[GFN1-xTB (tight binding)] CoPdNi₂Si₈ (No. 8), under 6 GPa: volume per atom = 14.4 Å^3/atom
[PBEsol] molybdenum borocarbide (No. 119), -1% equibiaxial strain in (001): volume per atom = 9.8 Å^3/atom
[PBE] MnFeNi (No. 107), +2.25% [001] uniaxial strain (remark: not the ground state): volume per atom = 11.2 Å^3/atom
[GFN1-xTB (tight binding)] SnGe₁₃ (No. 8): volume per atom = 24.8 Å^3/atom
[PET-MAD-S 1.6 (machine-learned potential)] AuCuSn2 (P-3m1): volume per atom = 20.7 Å^3/atom
[PBE] Mn₃Co₃Sn₂ (No. 38), -1% equibiaxial strain in (001): volume per atom = 13.7 Å^3/atom
[PBEsol] Na2LiAs3S6 (P2/m): volume per atom = 18.0 Å^3/atom
[non-SCC DFTB (tight binding)] SiO2 (I4/mmm), at 3 GPa: volume per atom = 16.3 Å^3/atom; vs observed: SiO2 (P3221) at ambient pressure: volume 12.56 Å³/atom (diffraction)
[PBEsol] WHfC₂ (No. 166): volume per atom = 11.1 Å^3/atom
[rVV10] GeBi₃SbS₇ (No. 156): volume per atom = 25.5 Å^3/atom
[LAK] cubic CsPbBr3 (Pm-3m): volume per atom = 42.8 Å^3/atom; vs observed: volume 40.45 Å³/atom (diffraction)
[WC] NbAg (No. 123): volume per atom = 16.9 Å^3/atom